## B20 manganese monosilicide (001), 4.5 Å film
GGA-PBEsol results
density of states within about 0.2 eV of the Fermi level: 0.643 states/eV per atom
spin polarisation near the Fermi level: -25.53 %
largest spin moment on one atom: 2.739 μB

## L10 iron platinum (P4/mmm, no. 123)
GGA-PBE results
density of states within about 0.2 eV of the Fermi level: 0.628 states/eV per atom
mean Fermi velocity: 5.261 10⁵ m/s
spin polarisation near the Fermi level: -36.49 %
largest spin moment on one atom: 2.855 μB
lab value: ordered moment 2.8 μB (for Fe, by neutron diffraction, on a bulk sample)

## B19 TiAu martensite (110), 3.6 Å film
r²SCAN results
density of states within about 0.2 eV of the Fermi level: 0.788 states/eV per atom
spin polarisation near the Fermi level: 32.90 %
largest spin moment on one atom: 1.226 μB

## YGe3 (Cmcm)
r²SCAN results
density of states within about 0.2 eV of the Fermi level: 0.292 states/eV per atom

## γ′-trinickel aluminide (111), 8.1 Å film
GGA-PBEsol results
density of states within about 0.2 eV of the Fermi level: 1.005 states/eV per atom
spin polarisation near the Fermi level: -37.77 %
largest spin moment on one atom: 0.290 μB

## Pd2Au3, (100) film, about 8 Å thick ({211} on the underlying cubic axes), with Pt for the outermost Pd
GGA-PBEsol results
remark: doubtful
density of states within about 0.2 eV of the Fermi level: 0.725 states/eV per atom

## rock-salt ScP (Fm-3m), (110) surface, 9.3 Å film
LDA results
density of states within about 0.2 eV of the Fermi level: 0.337 states/eV per atom

## rhombohedral Ru-Rh compound RuRh (11-20) (R-3m, no. 166), 6.7 Å film
GGA-PBE results
density of states within about 0.2 eV of the Fermi level: 1.593 states/eV per atom

## orthorhombic HfPtSi2 (hafnium platinum silicide) (Pmn21, no. 31), (010) facet, 17.1 Å film
GGA-PBEsol results
density of states within about 0.2 eV of the Fermi level: 0.382 states/eV per atom

## BaSi2 (P6/mmm), (11-20) surface, 8.2 Å film
PBE+D3 results
density of states within about 0.2 eV of the Fermi level: 0.286 states/eV per atom

## monoclinic TiIrSi2 (titanium iridium silicide) (P21/m, no. 11), (010) facet, 8.0 Å film
LDA results
density of states within about 0.2 eV of the Fermi level: 0.625 states/eV per atom

## RuNi (R-3m)
GGA-PBE results
density of states within about 0.2 eV of the Fermi level: 1.296 states/eV per atom
mean Fermi velocity: 3.696 10⁵ m/s

## trigonal Fe-Mn compound Fe2Mn (0001) (P-3m1, no. 164), 11.9 Å film
GGA-PBEsol results
remark: not the ground state; doubtful
density of states within about 0.2 eV of the Fermi level: 1.278 states/eV per atom
spin polarisation near the Fermi level: -3.35 %
largest spin moment on one atom: 0.846 μB

## MnP-type nickel monosilicide (100), 13.0 Å film
GGA-PBE results
density of states within about 0.2 eV of the Fermi level: 0.451 states/eV per atom

## tetragonal ordered Hf0.5Ti0.5C (110) (P4/mmm, no. 123), 6.7 Å film
GGA-PBEsol results
density of states within about 0.2 eV of the Fermi level: 0.242 states/eV per atom

## orthorhombic Al-Cu compound Al2Cu (Pmmm, no. 47)
AM05 results
density of states within about 0.2 eV of the Fermi level: 0.301 states/eV per atom